formula  symmetry  system  method  atomic volume [Å3/atom]  observed
indium tungsten nitride (In2W3N6)  P63/mcm  -  DFT-r2SCAN  11  -
bismuth molybdenum oxide (BiMoO3)  P21/c  -  r2SCAN+rVV10  14  -
GeRuTeO7  P21/c  -  r2SCAN+rVV10  10  -
barium indium niobium oxide (Ba2InNbO6)  Fm-3m  -  DFT-r2SCAN  14  -
Ta3Ni2Ga  P-1  -  DFT-r2SCAN  15  -
chromium arsenide (CrAs)  P213  no spin  DFT-r2SCAN  13  CrAs (Pnma): volume = 15.57 Å³/atom (diffraction)
intermetallic Nb2V4InSn  Pmmn  -  DFT-r2SCAN  17  -
Cs23Ba3GdNi4F48  P1  -  r2SCAN+U  23  -
BF3·HF  P-1  -  r2SCAN+rVV10  11  -
W2NiC2  Pmm2  -  DFT-r2SCAN  10  -
copper platinum oxide (CuPtO2)  I4122  -  r2SCAN+U  12  -
InSnSb  Cm  no spin  r2SCAN+rVV10  35  -
GeAs2S5  P2/c  -  r2SCAN+rVV10  24  -
intermetallic Pr4RuPt7  R-3m  -  DFT-r2SCAN  20  -
manganese gold telluride (Mn2Au2Te)  P4/nmm  -  r2SCAN+rVV10  22  -
scandium tungsten phosphide (ScWP2)  P21/c  -  r2SCAN+rVV10  17  -